Calculated properties

Compound, Symmetry, Theory, Mean atomic volume [Å^3/atom], experimental value
Au1 Br1, "P42/ncm, tetragonal", r²SCAN+D4, 27.9, volume 28.02 Å³/atom (diffraction)